{"compound": "Ge₄Hf₃Pd₄Zr", "space_group": "Cm", "method": "r²SCAN", "formation energy [eV/atom]": -0.80}
{"compound": "(112̄0)-oriented Cd₂Se₅Zn₃ surface", "space_group": "R3m", "system": "6.1 Å film", "method": "GGA-PBEsol", "surface energy [J/m2]": 0.38}
{"compound": "NiZr", "space_group": "I4/mmm", "method": "r²SCAN", "volume [Å³/atom]": 16.3, "measured": "NiZr (Cmcm): volume 16.65 Å³/atom (diffraction)"}
{"compound": "Ca4FeO5", "space_group": "I4/m", "system": "(100) surface, 11.0 Å film", "method": "HSE06", "largest spin moment on one atom [μB]": 3.585}